Benchmark for Cs2SiF6 (Fm-3m)

Formation energy
- experiment: -2801 kJ/mol, or -3.226 eV/atom (formation enthalpy, 298 K)
- calculated, LDA: -3.402 eV/atom
- calculated, r²SCAN+D3(BJ): -3.414 eV/atom
- calculated, PBEsol+D3: -3.399 eV/atom
- calculated, MS2: -3.07 eV/atom
- calculated, PBE: -3.157 eV/atom
- calculated, the RPA on formation and cohesion (on PBEsol's orbitals): -3.34 eV/atom
- calculated, r²SCAN+D3(BJ)-ATM: -3.453 eV/atom
- calculated, LAK: -3.447 eV/atom
- calculated, PET-MAD-S 1.6+D3(BJ) (machine-learned potential): -3.478 eV/atom
- calculated, HSE06: -3.307 eV/atom
- calculated, SevenNet-l3i5 (machine-learned potential): -3.201 eV/atom
- calculated, PBEsol: -3.215 eV/atom
- calculated, r2SCAN: -3.43 eV/atom
- calculated, r²SCAN+rVV10: -3.475 eV/atom

Volume
- experiment: 19.52 Å³/atom (diffraction)
- calculated, r²SCAN+D3(BJ): 19.07 Å³/atom
- calculated, PET-OMAD-S (machine-learned potential): 19.2 Å³/atom
- calculated, PET-MAD-S 1.6 (machine-learned potential): 19.47 Å³/atom
- calculated, SevenNet-0 (machine-learned potential): 20.66 Å³/atom
- calculated, SCAN: 19.39 Å³/atom
- calculated, CHGNet 0.3.0 (machine-learned potential): 20.36 Å³/atom
- calculated, HSE06: 20.31 Å³/atom
- calculated, PBE: 20.68 Å³/atom
- calculated, PET-OMat-S (machine-learned potential): 20.6 Å³/atom
- calculated, RPBE: 23.24 Å³/atom
- calculated, PBEsol: 19.16 Å³/atom
- calculated, LDA: 17.52 Å³/atom
- calculated, PBEsol+D3: 18.03 Å³/atom
- calculated, r2SCAN: 19.48 Å³/atom

Highest zone-center phonon (calculated without LO-TO splitting)
- experiment: 723 cm⁻¹ (powder, infrared absorption in Nujol mull)
- calculated, CHGNet 0.3.0 (machine-learned potential): 677.6 cm⁻¹
- calculated, r²SCAN+D3(BJ)-ATM: 720.6 cm⁻¹
- calculated, PET-MAD-S 1.6+D3(BJ) (machine-learned potential): 723.6 cm⁻¹
- calculated, PBEsol: 708.6 cm⁻¹
- calculated, PBE: 682.2 cm⁻¹
- calculated, HSE06: 722 cm⁻¹
- calculated, r²SCAN+D3(BJ): 720.9 cm⁻¹
- calculated, r2SCAN: 718.8 cm⁻¹

Lattice constant a
- experiment: 8.89 Å
- experiment: 8.87 Å (K2PtCl6 type)
- calculated, r2SCAN: 8.885 Å
- calculated, HSE06: 8.991 Å
- calculated, PBEsol: 8.835 Å
- calculated, PBE: 9.063 Å